NbKO<sub>3</sub> (P2/c) was studied in r2SCAN, where its volume equals 16.1 Å³/atom. Measurements on NbKO3 (P4mm) find a volume of 12.98 Å³/atom (diffraction). BaYGe (I4/mmm) was studied in r2SCAN, where its volume equals 33.2 Å³/atom. Within r2SCAN, TcNb<sub>15</sub>C<sub>16</sub> (Im-3m) is found to have a bulk elastic modulus of 314 GPa. OsIr (P4/nmm) was studied in r2SCAN, where its net magnetic moment μ equals 0.00 μ_B/atom. Within r²SCAN+rVV10, Ta<sub>2</sub>Co<sub>3</sub>Te<sub>10</sub> (C2/m) is found to have a volume of 25.3 Å³/atom. The (1 1 2) surface plane of Al<sub>3</sub>Ni<sub>2</sub>CoSi<sub>4</sub> (I4/mmm) (ISPIN = 1) was studied in r2SCAN, where its work function Φ equals 4.51 eV. Al2SbAs (I-42d) was studied in r²SCAN+rVV10, where its static dielectric constant for point-charge screening equals 11.0. LiBaYS3 (Cmcm) was studied in r2SCAN, where its formation energy per atom equals -2.26 eV/atom. Within HSE06, SrB<sub>5</sub>C<sub>2</sub>N<sub>2</sub>H<sub>3</sub> (P1) is found to have a formation energy per atom of -0.61 eV/atom. Tb3BiO7 (Cmcm) was studied in the study of doping limits (r²SCAN, against HSE06's band edges), where its p-type Fermi level limit above E<sub>v</sub> equals 1.06 eV and its n-type doping limit below the conduction band minimum equals 0.83 eV. BeSiAs2 (Pmc21) was studied in an optimally tuned hybrid (PBE-based), where its tuned amount of Fock exchange in the short range equals 27.3 % and its quadratic spread of the Wannier function used to tune the functional equals 3.06 Å². Within HSE06, NbRhO<sub>4</sub> (Pca2<sub>1</sub>) is found to have a calculated band gap of 2.74 eV. Within r2SCAN, wurtzite MnO (P6<sub>3</sub>mc) is found to have a density of 4.58 g/cc, an E<sub>hull</sub> (compound itself excluded from the hull) of 8 meV/atom and a crystal binding energy relative to isolated atoms of 4.94 eV/atom. When MnO (cubic, Fm-3m) is measured, the cohesive energy is 4.76 eV per atom (atomization enthalpy at 298 K, thermochemical cycle). When MnO (manganosite, cubic, Fm-3m) is measured, the density is 5.37 g/cm³. The (1 1 0) surface plane of TaCu<sub>3</sub>Se<sub>2</sub>S<sub>2</sub> (Cmm2) was studied in r2SCAN, where its surface formation energy equals 0.47 J m⁻². Within r²SCAN+rVV10, Mg30HgZnSe31 (Pm) is found to have a density of 4.43 g/cc, an E<sub>hull</sub> (compound itself excluded from the hull) of 35 meV/atom and a crystal binding energy relative to isolated atoms of 3.62 eV/atom. The (1 1 0) surface plane of Cu<sub>3</sub>PtN (Pm-3m) was studied in r2SCAN, where its surface formation energy equals 1.68 J m⁻². The (10-12) surface of TaNbN2 (P-6) was studied in r2SCAN, where its surface formation energy equals 2.53 J m⁻². Ta<sub>3</sub>HfCu<sub>3</sub>O<sub>11</sub> (C2/c) was studied in r²SCAN+U, where its volume equals 11.9 Å³/atom. He<sub>i</sub> in Zr<sub>7</sub>Ba<sub>2</sub>O<sub>16</sub> (R-3) was studied in r2SCAN, where its difference in total cell magnetic moment (with minus without one interstitial He atom) equals 0.00 μ_B. Within r2SCAN, Mg11Zn4CrS16 (I4/mmm) is found to have a calculated band gap of 0.00 eV. Within r2SCAN, the (1 1 2) surface plane of Bi<sub>4</sub>Pb<sub>3</sub>Pt<sub>3</sub> (P4/m) is found to have a work function Φ of 4.07 eV. The (11-20) surface plane of In<sub>6</sub>CuRh<sub>5</sub> (P-3m1) was studied in r2SCAN, where its ΔE<sub>ads</sub> of undissociated H<sub>2</sub> at the r²SCAN level equals -0.47 eV. The (11-20) surface of Ba3SiO (R-3c) was studied in r²SCAN+rVV10, where its surface formation energy equals 0.63 J m⁻². Within HSE06, SnCu<sub>12</sub>Ca<sub>3</sub>O<sub>16</sub> (C2/m) is found to have a volume of 10.9 Å³/atom. Ti<sub>48</sub>Si<sub>15</sub>Bi (P-6m2) was studied in r2SCAN, where its volume equals 15.6 Å³/atom. Within r²SCAN+rVV10, YTeBr (Pnma) is found to have a density of 5.24 g/cc and a crystal binding energy relative to isolated atoms of 4.57 eV/atom. AlMgRb<sub>2</sub>Ge<sub>2</sub> (Pmma) was studied in r2SCAN, where its largest local moment equals 0.06 μ_B, its μ<sub>0M</sub> equals 0.02 T and its abs(P(E<sub>F</sub>)) equals 56 %. Li8CdSn4Te3S10 (C2) was studied in HSE06, where its calculated band gap equals 2.84 eV. Within r2SCAN, CaReB4 (Pbam) is found to have a net magnetic moment μ of 0.00 μ_B/atom. Y12RuTa3O28 (P2) was studied in r2SCAN, where its net magnetic moment μ equals 0.00 μ_B/atom. Within r2SCAN, In<sub>2</sub>Ni<sub>2</sub>Sr (C2/m) is found to have a density of 6.76 g/cc, a crystal binding energy relative to isolated atoms of 3.46 eV/atom and an electronic density of states at the Fermi level N(E<sub>F</sub>) of 0.634 per eV per atom. Within r²SCAN+rVV10, chalcopyrite SnZnP<sub>2</sub> (I-42d) is found to have a density of 4.57 g/cc, an E<sub>hull</sub> (compound itself excluded from the hull) of -32 meV/atom and a crystal binding energy relative to isolated atoms of 3.33 eV/atom. In experiments on it, the density is 4.527 g/cm³ (chalcopyrite, X-ray).